Sr6Sn2NH (Fm-3m), temperature: 600, bands: hse06, carriers: holes, doping: 19 by strained cells' stresses (r²SCAN) → AMSET input longitudinal modulus 79 GPa
Be$_{2}$Si$_{8}$C$_{9}$ (P3m1, No. 156) by HSE06 → computed direct band gap 1.69 eV
Pr$_{2}$NpO$_{4}$Se (R-3m, No. 166) by r²SCAN+U → shear elastic modulus 53 GPa, modulus of elasticity in tension 139 GPa
Bi$_{2}$Zn$_{3}$O$_{6}$ (I-43m, No. 217) by r2SCAN → mass per unit volume 6.06 g cm⁻³, energy relative to the most stable decomposition products 72 meV/atom
Cu2AuTaTe4 (P-42m), carriers: holes by full matrix elements in PBEsol, on HSE06's bands → μ$_{p}$ (full-matrix-element calculation) 740 cm²/Vs
LaY$_{3}$Rh$_{3}$PtSbTe$_{3}$ (R3m, No. 160), temperature: 600, bands: hse06, carriers: holes, doping: 19 by derived from AMSET without the carriers' screening of phonons (r²SCAN's bands fitted to HSE06's, with spin-orbit coupling), and from the phonons' Boltzmann equation (r²SCAN+rVV10) → dimensionless figure of merit at 600 K, optimized over hole concentration, with the phonon thermal conductivity scaled from 300 K 1.06
Sn$_{3}$Ta$_{4}$O$_{13}$ (R3m, No. 160) by r2SCAN → heat of formation -2.61 eV atom⁻¹
red mercuric iodide by r²SCAN+rVV10 → volume per atom 40.2 Å^3/atom; vs experiment: volume 39.46 Å³/atom (diffraction)
YZrO$_{3}$ (C2, No. 5) by r2SCAN → r2SCAN high-frequency relative permittivity 6.65
cooperite (platinum(II) sulfide) by r2SCAN → mass per unit volume 10.04 g cm⁻³, energy relative to the most stable decomposition products -113 meV/atom; vs experiment: density 10.04 g/cm³ (cooperite, tetragonal)
Cs$_{4}$HfZnBi$_{2}$Te$_{2}$ (Pccm, No. 49) by r2SCAN → incompressibility 15 GPa
ordered SnTe$_{0.75}$Se$_{0.25}$ (Pm, No. 6) by HSE06 → computed direct band gap 1.07 eV
AlSi$_{4}$C$_{4}$N (R3m, No. 160), temperature: 300, grain: 20 by r²SCAN+rVV10 → LTC in the direction of easiest heat flow at 300 K from the phonon Boltzmann equation at the r2SCAN level 289.18 W/m-K, isotope-pure κ$_{ph}$ at T = 300 K, averaged over directions (BTE, r2SCAN) 284.51 W/m-K, 4ph scattering rate Γ$_{4ph}$ normalised by the total rate for heat-carrying modes at 300 K (BTE with r2SCAN force constants) 1.4 %, phonon MFP at 50% of cumulative κ$_{L}$ at 300 K from the Boltzmann transport equation with r2SCAN 253.5 nm, phononic thermal conductivity κ$_{ph}$ parallel to the crystallographic a axis at 300 K from the BTE at the r2SCAN level 289.18 W/m-K, κ$_{L}$ along b at 300 K (r2SCAN, phonon BTE) 289.18 W/m-K
Ti$_{3}$SnO$_{7}$ (P2$_{1}$/m, No. 11) by r²SCANh → heat of formation -2.96 eV atom⁻¹
In$_{2}$Ti$_{5}$O$_{12}$ (C2/m, No. 12) by revTPSS → heat of formation -2.69 eV atom⁻¹
Sn3Ge (Cc) by PBEsol → heat of formation 0.05 eV atom⁻¹
ordered Rb$_{0.75}$Li$_{0.25}$Br (R-3c, No. 167) by r²SCAN+rVV10 → incompressibility 16 GPa
BaRu$_{3}$Ge$_{2}$ (P6/mmm, No. 191) by r2SCAN → magnetic moment per atom 0.00 μB/atom
Al$_{3}$Si$_{2}$ (Pmma, No. 51) by PBEsol → mass per unit volume 2.55 g cm⁻³, energy relative to the most stable decomposition products 76 meV/atom, density of states at the Fermi energy 0.31 per eV per atom
Sc$_{2}$Ta$_{2}$C$_{3}$N (01-18) (R-3m, No. 166) by r2SCAN → vacuum work function 3.53 eV
niobium oxide arsenate (NbAsO$_{5}$) (P-1, No. 2) by HSE06 → computed band gap 3.95 eV
LiNi$_{4}$H$_{5}$ (I4/m, No. 87) by r2SCAN → shear elastic modulus 70 GPa, modulus of elasticity in tension 183 GPa
LiGa3As2Se2 (P-4m2) by DD-r²SCANH with spin-orbit coupling → computed band gap 1.83 eV
CaBiO3 (R3) by r2SCAN → shear elastic modulus 48 GPa, modulus of elasticity in tension 127 GPa